First-principles data

[HSE06+D3(BJ)] Zr2TaSe4Te2 in C2/m, #12: E_form = -1.1 eV atom⁻¹
[DFT-PBEsol] Mg4ZnS2Se3 in Imm2, #44: static dielectric constant ε_0 = 8
[DFT (r2SCAN)] Ga4SiGeTe2 in I-4, #82 (remark: doubtful): ε_∞ (isotropic average) = 12.96, isotropically averaged refractive index n(λ → ∞) = 3.599
[DFT-PBEsol] Co2Si2Ge in P-3m1, #164: (ρλ)_ab = 19.36 10⁻¹⁶ Ω m², ρλ along the c-axis = 27.56 10⁻¹⁶ Ω m², Voigt-Reuss-Hill Poisson ratio ν_VRH = 0.330, longitudinal wave velocity of the polycrystalline aggregate = 6.488 km s⁻¹, polycrystalline shear wave velocity = 3.267 km s⁻¹, θ_D from the mean sound velocity = 473.0 K
[DFT-PBEsol] CaP2 in P21/m: lowest zone-centre optic mode frequency (negative when imaginary) = 108.1 1/cm
[GAM] ZnCN2 (zinc cyanamide) in I-42d, #122: ε_∞ (isotropic average) = 3.446, isotropically averaged refractive index n(λ → ∞) = 1.856, birefringence n_∥ − n_⊥ relative to the optic axis = 0.459
[PET-OMat-S (machine-learned potential)] ZrTaNb2N4 in P4mm, #99: volume per atom = 11 Å³/atom
[DFT-PBEsol] Tl2SCl6 in Fm-3m, #225: calculated minimum direct band gap = 2.227 eV
[PET-OMAD-S+D3(BJ) (machine-learned potential)] BaSr2CaTe4 in P2/m, +1% biaxial strain in the (100) plane, other dimensions held: strain energy per atom = 1.806 meV per atom, half-trace of the in-plane stress tensor (compression negative) = 0.800 GPa
[PET-MAD-S 1.6 (machine-learned potential)] VW2N3 in Cm, #8: K_0 = 325 GPa
[optB88-vdW] CuO (cupric oxide) in P42/mmc, #131: volume per atom = 11 Å³/atom [experimental value: CuO (C2/c): volume 10.13 Å³/atom (diffraction)]
[SevenNet-l3i5 (machine-learned potential)] W3Ge2Si4 in C222, #21: volume per atom = 14 Å³/atom